Compound	Space group	Functional	Shear modulus [GPa]	Young's modulus [GPa]	Poisson ratio	Density [g/cm³]	Hydrostatic bulk modulus [GPa]	Universal anisotropy index	experiment
zinc metatitanate	Cmc21, orthorhombic	r²SCAN	66.8	177	0.32	5.08	164	0.38	ZnTiO3 (R-3): density = 5.16 g/cm³
Cu8As	I4/mmm	r²SCAN	45.4	124	0.36	8.98	150	1.4	-
Mg3NiIr2In3	P-62m, hexagonal	r²SCAN	44.5	118	0.32	9.15	107	0.11	-
BaSr2CaCu	P4/mmm	r²SCAN	9.7	24.6	0.26	3.07	17.2	0.01	-
Zr3NiPdAuZn3	P-6	r²SCAN	50.1	134	0.34	9.06	139	0.62	-
V5W2Cr	I4/mmm, tetragonal	r²SCAN	64.0	174	0.36	10.2	207	0.55	-
Li2AuBi	F-43m, cubic	r²SCAN	14.2	39.1	0.38	9.10	53.3	7.9	-
SrIrZn2	Cmcm, orthorhombic	r²SCAN	22.2	58.5	0.32	7.98	52.0	1.3	-
BaNiIr2	R3m, rhombohedral	r²SCAN	36.8	98.5	0.34	10.7	92.5	8.2	-
InGaS3	Cmc21, orthorhombic	r2SCAN+rVV10	18.3	47.6	0.30	4.18	33.7	6.4	-
Zr5Al11	P4mm, tetragonal	r²SCAN	83.3	199	0.19	4.41	109	0.06	-
shandite-type Pd3Pb2Se2	-	r²SCAN	19.4	53.0	0.36	9.73	62.9	0.83	Pd3Pb2Se2 (phase not stated): density = 10.1 g/cm³ (calculated from X-ray cell)
RbTl2Ga3F12	R-3m, rhombohedral	r²SCAN	16.0	41.8	0.31	5.51	31.9	3.3	-
C2H7O8P2Yb	P-1, triclinic	r2SCAN+rVV10	19.9	50.7	0.27	3.29	29.0	3.2	-
Sc3IrO	R-3c, rhombohedral	r²SCAN	50.5	135	0.33	7.08	133	0.68	-
VRh2Zn	Pmmm, orthorhombic	r²SCAN	78.1	209	0.34	9.95	216	1.6	-
Sc3Pd12Sn	P4/mmm, tetragonal	r²SCAN	58.7	157	0.34	10.1	161	1.1	-
SrHfZr2N4	R3m, rhombohedral	r²SCAN	143	350	0.22	8.00	208	0.07	-
CaLaAu4	Imm2, orthorhombic	r²SCAN	14.2	40.1	0.42	11.5	73.5	4.3	-
Pd4AuSe8	F-43m, cubic	r²SCAN	15.6	42.9	0.38	7.02	58.9	1.7	-
MnCr2O8	P-3	r2SCAN+U+rVV10	28.3	65.0	0.15	3.36	30.3	1.8	-
C8H6N2O2	P-1, triclinic	r2SCAN+rVV10	6.4	17.0	0.32	1.56	13.5	7.7	-
Ta7Fe6	R-3m, rhombohedral	r²SCAN	96.2	249	0.29	13.8	201	0.25	Young's modulus = 257 GPa (nanoindentation)
Mg13Ag3	P-6m2, hexagonal	r²SCAN	30.2	75.1	0.24	3.25	48.9	0.15	-
NbWMo2B4	Amm2, orthorhombic	r²SCAN	206	509	0.23	10.1	319	0.13	-
SrCo2Fe(PO4)3	Imma, orthorhombic	r2SCAN+U	59.6	153	0.28	3.99	117	0.12	-
NaCdAs	Pnma, orthorhombic	r²SCAN	22.6	58.0	0.28	5.14	43.9	0.42	-
Ba2SrNbO6	P21/c, monoclinic	r²SCAN	39.3	104	0.33	5.57	101	0.82	-
Sr3LaIn2	Pmc21, orthorhombic	r²SCAN	12.9	33.0	0.28	4.68	24.6	0.91	-
LiBiPd2O4	P4/nmm	r²SCAN	31.0	82.8	0.34	7.86	81.3	0.90	-
SrCa2Pd2	P4/mbm	r²SCAN	19.4	50.1	0.30	4.73	40.6	0.23	-
MgNi2Ga	Fm-3m, cubic	r²SCAN	45.8	124	0.35	7.01	138	6.3	-